AM05 gives TaO (space group #129) a calculated band gap of 0.00 eV.

r²SCAN+rVV10 gives CoNiB2 (space group #38) (external pressure of 8 GPa) a calculated band gap of 0.00 eV.

HSE06+D3(BJ) predicts that ScSb2Se2S2Br (space group #12) (under uniaxial strain of -1% in the [010] direction) has a calculated band gap of 1.81 eV.

HSE12 predicts that InB3Sb4 (space group #160) (external pressure of 10 GPa) has a calculated band gap of 0.00 eV.

HSEsol predicts that Cs3O4F (space group #139) (in the Rb3O4F lattice) has a calculated band gap of 0.00 eV.

HISS gives Mg2ZnCd3Se3Te3 (space group #8) a calculated band gap of 1.87 eV.

HISS gives Zr2Mo3Ir (space group #166) (sheared by +4.5% between the [11-20] and [1-100] axes) a calculated band gap of 0.00 eV.

M06-SX predicts that LaYV2O8 (space group #119) has a calculated band gap of 5.22 eV.

GW (G₀W₀@PBEsol) gives AlInO2 (space group I4mm) a calculated band gap of 3.66 eV.

HSE06 gives LaCuAl2Ga (space group #107) (-3% isotropic strain within the (001) plane) a calculated band gap of 0.00 eV.

LDA gives ScW (space group #129) (in the TiW lattice) a calculated band gap of 0.00 eV.

SOGGA11-X predicts that CsAuF6 (space group #148) (-3% isotropic strain within the (10-10) plane) has a calculated band gap of 7.02 eV.

r2SCAN gives MgCd5Se4Te2 (space group #157) (in the MgZn5Se4Te2 lattice) a calculated band gap of 1.57 eV.

HSE12s predicts that MgMnO2 (space group #123) (remark: not the ground state) has a calculated band gap of 2.31 eV.

HISS+SOC predicts that Cd3HgZn2Te6 (space group #156) (external pressure of 1 GPa) has a calculated band gap of 1.17 eV.

HSE06 predicts that V2Ru3Ir3 (space group #187) has a calculated band gap of 0.00 eV.

evGW@r²SCAN gives ScBiSbInO6 (space group #146) (external pressure of 2 GPa) a calculated band gap of 4.59 eV.

DD-RSH-CAM predicts that ordered Mg0.5Hg0.5Se (space group #166) has a calculated band gap of 2.03 eV.

DSH gives NaLiSeO4 (space group F-43m) a calculated band gap of 8.56 eV.

PBE0+SOC gives InGa4Al2Sb7 (space group R3m) a calculated band gap of 1.10 eV.

HSE06 gives wurtzite BeS (space group #186) (+2% equibiaxial strain in (0001), other strain components zero) a calculated band gap of 4.88 eV. Experiment gives unstrained BeS (F-43m) a band gap of 5.5 eV.

PBE0 predicts that AgAlO2 (space group P63/mmc) (+1.12% shear strain between [11-20] and [0001]) has a calculated band gap of 3.62 eV. Measurements on unstrained AgAlO2 (Pna21) find a band gap of 2.83 eV.

HSE06 gives TiMo2Al (space group #216) a calculated band gap of 0.00 eV.

HSE06 gives Mg3Pt2In (space group P4/mmm) a calculated band gap of 0.00 eV.

PBEsol predicts that CsAuZnTeSe (space group #12) has a calculated band gap of 1.52 eV.

HISS gives ZrSn2S2Se4 (space group #12) (external pressure of 1 GPa) a calculated band gap of 1.14 eV.

HSE06 predicts that CsCl-type PdCu (-1.5% isotropic strain within the (111) plane) has a calculated band gap of 0.00 eV. When unstrained PdCu (Pm-3m) is measured, the band gap is 0 eV (metallic, no gap).

r2SCAN gives BaIrF6 (space group #166) a calculated band gap of 0.00 eV.

DD-RSH-CAM predicts that Ag3AuS2 (space group #155) has a calculated band gap of 2.27 eV.

HSE06 predicts that ordered VTa0.5Nb0.5C2 (space group #25) has a calculated band gap of 0.00 eV.

HISS predicts that Cu3V2O8 (space group #2) has a calculated band gap of 3.81 eV. In experiments on it, the band gap is 2.18 eV (powder, diffuse reflectance).

HSE06 predicts that NbIn3 (space group #139) has a calculated band gap of 0.00 eV.